RPBE predicts that Al2PAs in F-43m has an electron effective mass m* of 0.33 m_0.
PBE gives Y2CoMnO6 in P-6m2 an atomic volume of 12 Å³ per atom.
LDA (VWN) predicts that NbMoCo6 in P-6m2 (-0.75% uniaxial deformation along [0001]) has an electronic DOS in a window of about ±0.2 eV centered on the Fermi energy of 1.049 states/eV per atom and a largest local magnetic moment (spin contribution) of 0.000 μB.
PBEsol gives AuAg3In4 in P3m1 (+0.8% uniaxial deformation along [0001]) an atomic volume of 20 Å³ per atom.
PBE+D3(BJ) predicts that ice VIII (water) has an atomic volume of 6 Å³ per atom. Measurements on H2O (I41/amd) find a volume of 6.20 Å³/atom (diffraction).
MACE-MPA-0 (machine-learned potential) predicts that TaWS4 in P-6m2 (remark: doubtful: it includes the strain energy of another functional's geometry) has a formation energy per atom of -0.9 eV/atom.
HSE06 gives aluminum nitride (-2.4% biaxial (0001) strain at constant perpendicular cell length) a calculated energy gap of 6.4 eV. In the lab, unstrained AlN (P63mc) shows a band gap of 6.02 eV.
LDA gives CuAlSiSe4 in I-4 ((001) in-plane biaxial strain of +1.5%) an atomic volume of 22 Å³ per atom.
LDA gives Ti2NbN3 in Immm (remark: doubtful: it includes the strain energy of another functional's geometry) an energy per atom referenced to the Pmmm atomic arrangement of -9.079 meV per atom.
PBEsol gives trizinc diantimonide in Pn-3m an atomic volume of 24 Å³ per atom.
PBE gives VNbC2 in P-6m2 (-4.5% biaxial strain in the (0001) plane) an atomic volume of 10 Å³ per atom.
PET-OMat-S (machine-learned potential) predicts that AgCu4Al5 in C2/m has a formation energy per atom of -0.2 eV/atom.
PBEsol predicts that Ta3Nb3Ge2 in R32 has an atomic volume of 17 Å³ per atom.
HSE06@PBE predicts that BaHfSi3O9 in P-6c2 ((0001) in-plane biaxial strain of +0.8%) has a calculated energy gap of 6.4 eV.
MEAM (force field) predicts that Co6Pd in C2/m ((001) in-plane biaxial strain of -1.2%) has a strain energy E_s of 3.920 meV per atom and an average in-plane normal stress (+ tensile, − compressive) of -4.437 GPa.
PBE predicts that NbHg in Pmma has an atomic volume of 20 Å³ per atom.
r2SCAN predicts that AlGa3N4 in P3m1 (-2.25% uniaxial deformation along [11-20], cell otherwise fixed) has an electron effective mass m* of 0.23 m_0.
PBEsol gives BaSnHfTiO6 in F-43m an atomic volume of 13 Å³ per atom.
r2SCAN gives Nb3MoN4 in Pm-3m (remark: doubtful) an electronic DOS in a window of about ±0.2 eV centered on the Fermi energy of 0.518 states/eV per atom.
PBE+D3(BJ) predicts that WMoSe4 in P-6m2 ((0001) in-plane biaxial strain of +2.4%) has an atomic volume of 21 Å³ per atom.
PBE predicts that FeSi-type manganese monosilicide ((001) in-plane biaxial strain of -1.5%) has a total magnetic moment per atom of 0.5 μB/atom. When unstrained MnSi (P213) is measured, the saturation moment per atom is 0.2 μB (magnetization measurement).
LDA gives CdSiAsCl in P3m1 (at 2 GPa) a calculated energy gap of 0.0 eV.
r2SCAN gives HfZr2TiSi4 in Pm ((001) in-plane biaxial strain of -2%) an atomic volume of 16 Å³ per atom.
PBEsol gives tetragonal tungsten trioxide in P4/nmm ((001) in-plane biaxial strain of -0.75%) (remark: without LO-TO splitting) a highest Γ-point phonon frequency of 1062 1/cm.
PBE0 predicts that Sc2BiAlO6 in R3 has a calculated minimum direct energy gap of 4.391 eV.
PBEsol predicts that Sr2TiSnO6 in P4/mmm (external pressure of 2 GPa) has a relative volume variation of -1.135 %.
SevenNet-l3i5 (machine-learned potential) predicts that IrCoAl2 in P4/mmm has an atomic volume of 13 Å³ per atom.
MACE-MPA-0 (machine-learned potential) gives MnFe2 in C2/m (-1.2% uniaxial deformation along [001]) an atomic volume of 11 Å³ per atom.
RPBE predicts that CaTiO3 in Amm2 has an atomic volume of 12 Å³ per atom. In experiments on CaTiO3 (Pnma), the volume is 11.18 Å³/atom (diffraction).
PBE predicts that α-cesium chloride in Pm-3m ((111) in-plane biaxial strain of -0.75%) has a static dielectric constant ε_0 of 10. When unstrained CsCl (Pm-3m) is measured, the static permittivity is 7.2.
PBE predicts that Heusler Co2FeGe in Fm-3m has a crystallographic density D_x of 8.668 g/cm³, an average distance from each atom to its closest neighbor of 2.484 Å, a cell parameter a of 5.736 Å and an average of the 8 shortest interatomic distances from the Ge site of 2.484 Å. Experimentally, it has a = 5.738 Å.
PET-OMat-S (machine-learned potential) predicts that Ni3Ru in R-3m (remark: without LO-TO splitting) has a highest Γ-point phonon frequency of 282 1/cm.